Simulation summary

- SnGeInSb3Te8 in Pm: SCAN (remark: doubtful: it includes the strain energy of another functional's geometry) heat of formation -0.04 eV atom⁻¹
- Mo2N in I41/amd: DFT-PBEsol mean atomic volume 11.8 A^3/atom; vs expt.: volume = 11.76 Å³/atom (diffraction)
- ordered GaP0.25As0.75 in Amm2: r2SCAN+rVV10 theoretical direct gap Eg,dir 1.288 eV; vs expt.: GaP0.25As0.75 (alloy, F-43m): band gap = 1.72 eV (film, photoluminescence)
- Zn2SiGeN4 in Pc: DFT-PBEsol CBM effective mass 0.26 mₑ